DFT results

PET-MAD-S 1.6 (machine-learned potential) predicts that SnCuNi₂ (I4/mmm, no. 139) (+1% (001) biaxial strain) has a strain energy Es of 0.714 meV atom⁻¹ and a mean in-plane stress σ∥ (positive = tensile) of 0.820 GPa.
rVV10 predicts that VTe₂ (P6₃mc, no. 186) has a min. optical phonon freq. at Γ (imag. as negative) of 22.70 1/cm.
hybrid DFT (HSE06) gives WCo (Pmma) a min. optical phonon freq. at Γ (imag. as negative) of 58.35 1/cm.
hybrid DFT (HSE06) predicts that Co₄SbAs₃S₄ (P1, no. 1) has a formation energy of -0.4 eV per atom.
PET-MAD-S 1.6 (machine-learned potential) gives TaNbBi2 (Pmm2) (+1% biaxial strain in the (010) plane) a cell volume per atom of 23 Å³/atom.
DFT (PBEsol) predicts that Pd₄RuCo₃Si₄ (I4̄2m, no. 121) has a DOS within ~0.4 eV of EF of 0.865 states/eV per atom, an electron spin polarization in an energy window around EF of -20.61 %, a Voigt–Reuss–Hill shear modulus of 57.75 GPa, a polycrystalline Young's modulus (Hill) of 158.4 GPa, a maximum zone-centre phonon frequency ω_max of the modelled cell of 428.6 1/cm and a highest spin magnetic moment among all atomic sites of 0.488 Bohr magnetons.
DFT (LDA) predicts that SnCuAg (P6̄m2, no. 187) (cell parameters taken from AgCuGa) has a DOS within ~0.2 eV of EF of 0.232 states/eV per atom and a ⟨vF⟩ of 9.228 10⁵ m/s.
PET-OMAD-S (machine-learned potential) gives ZrAgAl2 (P4/mmm) a cell volume per atom of 17 Å³/atom.
DFT (PBEsol) predicts that K₂Te (Cmcm, no. 63) has a cell volume per atom of 38 Å³/atom. Experimentally, K2Te (Fm-3m) has a volume of 46.50 Å³/atom (diffraction).
vdW-DF2 gives Ga₃InP₂As₂ (P3m1, no. 156) (at 2 GPa) a cell volume per atom of 25 Å³/atom.
HISS predicts that Ga₅N₃As₂ (R3m, no. 160) (cell parameters taken from Ga₅N₃P₂) has a DOS within ~0.2 eV of EF of 0.042 states/eV per atom.
optB86b-vdW gives Bi₂SnZnK₂ (P3m1, no. 156) a cell volume per atom of 38 Å³/atom.
DFT (r2SCAN) predicts that PdSrO₃ (P6₃mc, no. 186) has a min. optical phonon freq. at Γ (imag. as negative) of -113.3 1/cm.
GAM gives SnRb₂Cl₄Br₂ (I4/mmm, no. 139) a formation energy of -1.4 eV per atom.
r²SCAN+SOC gives LaRbKSbSe₄ (P2/m, no. 10) (remark: doubtful) a directionally averaged hole effective mass (harmonic mean) of 0.780 m_0.
PBEsol+DMFT predicts that AlMn₂Si (P4/mmm, no. 123) has a calculated band gap of 0.0 eV.